DFT results

r2SCAN gives I$_\text{Se}$ in HfSSe [P2/m] (1 in every 8 substituted) a computed widest gap in the density of states around E$_F$ of 0.785 eV and a computed ε(lowest unoccupied) − ε(highest occupied) of 0.000 eV.

r2SCAN predicts that Ge substituting for N in Ca2NCl [R-3m] (1 in 7) has a computed widest gap in the density of states around E$_F$ of 1.091 eV and a computed ε(lowest unoccupied) − ε(highest occupied) of 0.359 eV.

r²SCAN+D4 gives neutral v$_\text{Te}$ in Mg$_2$TeS [P$\bar{4}$m2] (simulation box of 32 atoms) a computed widest gap in the density of states around E$_F$ of 1.494 eV and a computed ε(lowest unoccupied) − ε(highest occupied) of 1.494 eV.

HSE06 predicts that neutral v$_\text{Te}$ (site 2 of 4) in HfGeTe$_4$ [Cmc2$_1$] (simulation box of 36 atoms) (remark: doubtful: the step to a band edge, which was taken from another method's bands, may not hold here) has a computed widest gap in the density of states around E$_F$ of 1.009 eV and a computed ε(lowest unoccupied) − ε(highest occupied) of 1.009 eV. Measurements on undoped HfGeTe4 (Cmc21) find an optical gap of 0.6 eV (assuming an indirect gap, at room temperature, from a Tauc plot of absorption).

PBEsol gives neutral v$_\text{Si}$ (site 1 of 2) in GeSiO$_4$ [Pmmm] (simulation box of 36 atoms) (remark: doubtful: the moment doesn't fit the electron count, so bands are partly filled on this k-mesh) a computed widest gap in the density of states around E$_F$ of 2.883 eV and a computed ε(lowest unoccupied) − ε(highest occupied) of 0.000 eV.

PBEsol gives CaFCl [Pmmn] (under +1.2% of biaxial strain in the (100) plane) a computed widest gap in the density of states around E$_F$ of 5.527 eV and a computed ε(lowest unoccupied) − ε(highest occupied) of 5.527 eV.

PBE gives neutral v$_\text{Sb}$ in Al$_2$SbP [P$\bar{4}$m2] (simulation box of 32 atoms) a computed widest gap in the density of states around E$_F$ of 0.504 eV and a computed ε(lowest unoccupied) − ε(highest occupied) of 0.000 eV.

PBE0+D3(BJ) gives Ti substituting for Al in YInAlN3 [P3m1] (1 in 9) (remark: doubtful: the step to a band edge, which was taken from another method's bands, may not hold here) a computed widest gap in the density of states around E$_F$ of 1.749 eV and a computed ε(lowest unoccupied) − ε(highest occupied) of 1.749 eV.

PBE0 predicts that KTaO3 [Pm-3m] has a computed widest gap in the density of states around E$_F$ of 4.250 eV and a computed ε(lowest unoccupied) − ε(highest occupied) of 4.250 eV. Experimentally, it has a band gap of 3.6 eV (n-type).

vdW-DF-cx predicts that Zr substituting for Sc in ScGaAlN3 [P3m1] (1 in 4) has a computed widest gap in the density of states around E$_F$ of 1.051 eV and a computed ε(lowest unoccupied) − ε(highest occupied) of 0.000 eV.

SCAN predicts that As$_\text{S}$ (site 1 of 2) in Zn$_3$S$_2$Se [P2$_1$] (1 in every 8 substituted) has a computed widest gap in the density of states around E$_F$ of 1.575 eV and a computed ε(lowest unoccupied) − ε(highest occupied) of 0.000 eV.

PBEsol predicts that Sn$_\text{Al}$ in ScAlO$_3$ [R3c] (1 in every 8 substituted) has a computed widest gap in the density of states around E$_F$ of 3.483 eV and a computed ε(lowest unoccupied) − ε(highest occupied) of 0.175 eV.

PBEsol gives stannite CuZn$_2$GaS$_4$ a computed widest gap in the density of states around E$_F$ of 1.303 eV and a computed ε(lowest unoccupied) − ε(highest occupied) of 1.303 eV.

PBE predicts that a neutral Sn vacancy in MgSnP2 [I-42d] (32-atom cell) has a computed widest gap in the density of states around E$_F$ of 0.683 eV and a computed ε(lowest unoccupied) − ε(highest occupied) of 0.000 eV.

PBE0@PBE gives HfO2 [P-3m1] a computed widest gap in the density of states around E$_F$ of 7.072 eV and a computed ε(lowest unoccupied) − ε(highest occupied) of 7.072 eV. In the lab, HfO2 (phase not stated) shows a band gap of 5.8 eV.

HSE06 gives InGa$_3$Se$_3$S [P3m1] a computed widest gap in the density of states around E$_F$ of 1.564 eV and a computed ε(lowest unoccupied) − ε(highest occupied) of 1.564 eV.

SCAN gives Te$_\text{Br}$ (6-fold site) in Li$_6$VBr$_8$ [I4/mmm] (1 in every 16 substituted) a computed widest gap in the density of states around E$_F$ of 2.275 eV and a computed ε(lowest unoccupied) − ε(highest occupied) of 0.000 eV.

LAK gives Ge$_3$Si$_3$N$_8$ [R$\bar{3}$m] a computed widest gap in the density of states around E$_F$ of 2.581 eV and a computed ε(lowest unoccupied) − ε(highest occupied) of 2.581 eV.

r²SCAN+rVV10 gives Se$_\text{S}$ (site 2 of 4) in ZrSnS$_4$ [P$\bar{3}$m1] (1 in every 24 substituted) a computed widest gap in the density of states around E$_F$ of 1.091 eV and a computed ε(lowest unoccupied) − ε(highest occupied) of 1.091 eV.

HSE06 gives neutral v$_\text{Te}$ (site 2 of 3) in Mo$_2$SeTe$_3$ [P$\bar{3}$m1] (simulation box of 36 atoms) a computed widest gap in the density of states around E$_F$ of 0.357 eV and a computed ε(lowest unoccupied) − ε(highest occupied) of 0.357 eV.

LDA gives w-BAs a computed widest gap in the density of states around E$_F$ of 1.074 eV and a computed ε(lowest unoccupied) − ε(highest occupied) of 1.074 eV. As measured, BAs (cubic (zinc blende), F-43m) has a band gap of 1.82 eV (single crystal, 300 K, UV-visible absorption).

PBE0 predicts that neutral v$_\text{Se}$ (next to 4 Cd) in MgCd$_3$Se$_2$Te$_2$ [Pm] (simulation box of 32 atoms) has a computed widest gap in the density of states around E$_F$ of 2.756 eV and a computed ε(lowest unoccupied) − ε(highest occupied) of 2.756 eV.

HSEsol predicts that BaTiO$_3$ [Pmm2] (biaxially strained by +1.5% in the (100) plane) has a computed widest gap in the density of states around E$_F$ of 3.247 eV and a computed ε(lowest unoccupied) − ε(highest occupied) of 3.247 eV. As measured, unstrained BaTiO3 (tetragonal, P4mm) has a band gap of 3.3 eV.

HSE06@PBE gives Y$_\text{Zr}$ (site 2 of 2) in ZrO$_2$ [C2/m] (12.5% Y-doped) a computed widest gap in the density of states around E$_F$ of 4.599 eV, a computed ε(lowest unoccupied) − ε(highest occupied) of 1.655 eV, a total magnetization of the cell of 1 μ_B and a largest single-site spin moment (m$_{max}$) of 0.294 μ_B. In experiments on undoped ZrO2 (phase not stated), the band gap is 5.8 eV.